Computed values

| compound | space group | system | theory | remark | result | measured |
|---|---|---|---|---|---|---|
| As1 Ga2 In1 N2 | P3m1 | neutral vacancy on the nitrogen sublattice (next to 4 Ga), supercell of 48 atoms | r²SCAN+D4 | doubtful | net spin magnetisation per cell 0.110 Bohr magnetons; maximum local spin moment 0.008 Bohr magnetons | - |
| ordered Hf0.5Zr0.5Zn | P4/mmm | niobium dopant on a zirconium site, 1 out of 8 | DFT (PBEsol) | - | energy of substitution 0.94 eV | - |
| Cu6 Pd5 Pt1 | C2/m | silver dopant on a copper site (next to 6 Pd and 2 Pt), 1 out of 18 | r2SCAN meta-GGA | - | a-axis length 4.245 Å; b 12.73 Å; c lattice constant 5.962 Å; average bond length at the dopant site (8 nearest neighbors) 2.689 Å; volume change per atom 1.328 % | - |
| Cs3MnO3 | P1 | Ba substituting for Cs (5-fold site), 1 in 12 | r²SCAN+rVV10 | doubtful: it includes the strain energy of another functional's geometry | energy of substitution -0.68 eV | - |
| Ge2 Ru1 Sc6 (10-10) surface | P-62m | 18.7 Å thick film | PET-MAD-S 1.6 (machine-learned potential) | - | surface energy σ 1.26 J/m2 | - |
| Ti10BC5Si4 | P2/m | - | HSE06 hybrid DFT | - | D(E) averaged from about 0.4 eV below to about 0.4 eV above E_F 0.262 states/eV per atom | - |
| Bi1 N1 Sr2 Zn1 | P2_1/m | selenium dopant on a bismuth site, 1 out of 6 | r2SCAN meta-GGA | doubtful | net spin magnetisation per cell 0.000 Bohr magnetons; maximum local spin moment 0.002 Bohr magnetons | - |
| Cd1 Rb4 Sn2 Zn1 | C2/m | silver dopant on a zinc site, 1 out of 4 | DFT (PBEsol) | - | energy of substitution 0.35 eV | - |
| Ir3 La2 Ni1 P4 | P-4m2 | neutral vacancy on the phosphorus sublattice (site 1 of 3), supercell of 40 atoms | r²SCAN+SOC | - | D(E) averaged from about 0.4 eV below to about 0.4 eV above E_F 0.542 states/eV per atom | - |
| Mn1 Ni2 (101) surface | I4_1/amd | 10.4 Å thick film | r2SCAN meta-GGA | doubtful | spin polarization P close to the Fermi level -56.95 % | - |
| CoPdNi2 | P4/mmm | Zn substituting for Co, 1 in 8 | DFT (PBEsol) | - | D(E) averaged from about 0.4 eV below to about 0.4 eV above E_F 1.222 states/eV per atom; spin polarization P close to the Fermi level -56.48 %; net spin magnetisation per cell 23.64 Bohr magnetons; maximum local spin moment 1.810 Bohr magnetons | - |
| Rh6 Ta7 (10-11) surface | R-3m | 13.3 Å thick film | r2SCAN meta-GGA | - | D(E) averaged from about 0.2 eV below to about 0.2 eV above E_F 0.992 states/eV per atom | - |
| TiNbGaC | P63mc | neutral Ga vacancy, 32-atom cell, from the pure elements | DFT (PBEsol) | - | defect formation energy 3.11 eV | - |
| Ni2 Ta1 Te3 | P2_1/m | 2D form, 2 layers thick | HSE06+D3(BJ) | - | D(E) averaged from about 0.2 eV below to about 0.2 eV above E_F 0.261 states/eV per atom | - |
| In1 Pd2 | C2/m | - | HSE06 hybrid DFT | doubtful: it includes the strain energy of another functional's geometry | formation energy -0.72 eV/atom | In1 Pd2 (Pnma): formation enthalpy -0.6261 eV/atom (powder, 320 K, liquid-tin solution calorimetry) |
| ordered Sn0.75Ge0.25O2 | Cm | neutral vacancy on the tin sublattice (site 2 of 3), supercell of 36 atoms | r²SCANh | doubtful | calculated maximum bandgap in the neighbourhood of the Fermi energy 1.034 eV | - |